| Compound | Symmetry | Method | Result | measured |
|---|---|---|---|---|
| zinc blende CdTe (110) | #216 | r²SCAN+rVV10 | IP 5.52 eV | ionisation energy = 5.78 eV ((110) face) |
| Cd4BeTe5 | #82 | HSE06 hybrid DFT | formation energy from the elements -0.56 eV per atom | - |